First-principles data

1. Mg2MnNiO4 in P4/mmm: PBE net spin moment 0.00 μB/atom
2. LiRuSn4 in I4/mcm: PBE net spin moment 0.00 μB/atom
3. CsInTe4Zn2 in P2: HSE06 computed bandgap energy 1.74 eV
4. AuF6Mn in I4/mmm: r²SCAN ρ 4.57 g/cm3, cohesive energy per atom 3.44 eV/atom
5. CaIn2Sb2 in P63/mmc: HSE06 computed bandgap energy 0.00 eV
6. BaBiS4Sr in P-1: r2SCAN+rVV10 cell volume per atom 28.0 Å³/atom
7. BiCl3 in P21/m: HSE06 computed bandgap energy 3.99 eV
8. wurtzite AlP in P63mc, start: r²SCAN: G₀W₀@r2SCAN smallest direct quasiparticle gap from G0W0 on top of r2SCAN 3.60 eV, direct QP gap minus fundamental QP gap (G_0W_0 from r2SCAN) 0.56 eV [observed: AlP (zincblende, F-43m): smallest direct gap = 3.63 eV (4 K, optical)]
9. Bi2O6W in Fmm2: r²SCAN net spin moment 0.00 μB/atom
10. AsNdRh in I41md: r²SCAN (remark: 4f moments left out) net spin moment 0.00 μB/atom
11. AlBa6Ho3O12 in P2/c: HSE06 cell volume per atom 16.6 Å³/atom
12. GaNb5Zr4 in P4mm: PBE formation energy per atom -0.09 eV/atom
13. F7KMgNi in C2/m: r²SCAN formation energy per atom -2.66 eV/atom
14. BaCu2Si2 in I4/mmm: PBE formation energy per atom -0.26 eV/atom
15. CoF3 in C2221: a study of an altermagnet's splitting in HSE06 (with r2SCAN+U's k-mesh correction) mean altermagnetic spin-splitting energy calculated with the HSE06 hybrid functional 0.044 eV
16. Au2Ni3Zr in P63mc, no spin: r²SCAN cell volume per atom 14.3 Å³/atom
17. Mg2Si in Cmcm: PBE ρ 2.20 g/cm3, E_hull (compound itself excluded from the hull) 211 meV atom⁻¹, cohesive energy per atom 2.47 eV/atom, total density of states (TDOS) at EF 0.43 per eV per atom [observed: Mg2Si (phase not stated): density = 2 g/cm³ (293 K, approximate value, cubic crystals)]
18. chalcopyrite AgGaSe2 in I-42d: r2SCAN+D4 cell volume per atom 24.5 Å³/atom [observed: volume = 24.42 Å³/atom (diffraction)]
19. CN2Pb in R3: HSE06 computed bandgap energy 2.49 eV
20. β-CNb2: r²SCAN computed bandgap energy 0.00 eV [observed: NbC0.5 (alloy, orthorhombic): band gap = 0 eV (a metal, no gap)]
21. Cl5Ge2Na in C2: DD-RSH-CAM with spin-orbit coupling computed DD-RSH-CAM minimum direct gap minus fundamental gap 0.45 eV
22. LuCoNi2B2 in P6/mmm: r²SCAN net spin moment 0.00 μB/atom
23. Ba2PbWO6 in C2/m: HSE06 computed bandgap energy 2.94 eV
24. PrBi7 in P4/nmm: r²SCAN ρ 9.48 g/cm3, total density of states (TDOS) at EF 0.246 per eV per atom